Computed values

compound, symmetry, system, measured, method, remark, result
α-magnesium sesquicarbide, -, "biaxially strained by +2% in the (001) plane, cell otherwise fixed", -, DFT (PBEsol), -, electron effective mass m* 0.46 m_e
CsVN2, Fd-3m, uniaxial strain ε = -1% along [110], -, hybrid DFT (HSE06), -, theoretical density 4.978 g/cc; average nearest-neighbour interatomic distance 2.194 Å; shortest N nearest-neighbour distance 1.787 Å; distance from N to its farthest first-shell neighbor 1.793 Å; average lateral strain 0.307 %
Sc6Ru4FeCo, P4/mmm, -, -, hybrid DFT (HSE06), -, net magnetization 0.27 Bohr magnetons per atom
sodium hexafluoroscandate, Fm-3m, -, -, DFT (PBEsol), -, E_form -3.15 eV per atom
PtSeO4, Cmcm, -, -, DFT (LDA), -, E_form -0.85 eV per atom
Ti2Ta2Nb2C3, C2/m, "(001) biaxial strain, ε = +1.5%", -, LAK, -, average DOS within approximately ±0.2 eV of the Fermi level 0.472 states/eV per atom
AgTlBr2Cl2, Cm, -, -, r2SCAN+D3(BJ), -, electron effective mass m* 0.47 m_e
Cu2Ni3Sn2, C2/m, -, -, DFT (PBEsol), -, average DOS within approximately ±0.2 eV of the Fermi level 0.598 states/eV per atom
InGaBi2, P-4m2, -, -, DFT (r2SCAN), -, average DOS within approximately ±0.2 eV of the Fermi level 0.071 states/eV per atom; modulus of rigidity (Hill average) 18.83 GPa; E_Hill 48.68 GPa; elastic stiffness constant C11 67.07 GPa; elastic stiffness constant C12 19.60 GPa; elastic stiffness constant C13 30.41 GPa
scandium(III) sulfide, Fddd, -, -, HLE17, doubtful, electron effective mass m* 0.65 m_e
A15 Zr3Au, Pm-3n, "(110) biaxial strain, ε = -2%", unstrained Zr3Au (Pm-3n): volume 20.64 Å³/atom (diffraction), DFT (r2SCAN), -, atomic volume 20.5 Å³/atom
MoSeTe, P3m1, -, -, DFT (LDA), -, atomic volume 21.7 Å³/atom
TiTaNb3, Fmm2, -, -, DFT (PBEsol), -, atomic volume 17.3 Å³/atom
ScNbO4, Cmmm, "+1.6% uniaxial strain along [100], other dimensions held", -, DFT (PBEsol), -, average nearest-neighbour interatomic distance 2.005 Å; shortest O nearest-neighbour distance 1.970 Å; distance from O to its farthest first-shell neighbor 2.140 Å
Nb3Ru4Ti, I4/mmm, -, -, AM05, -, atomic volume 15.1 Å³/atom
MgCoSn, P4/nmm, using the MgCoGe cell parameters, -, PET-OMat-S (machine-learned potential), -, compression modulus 151 GPa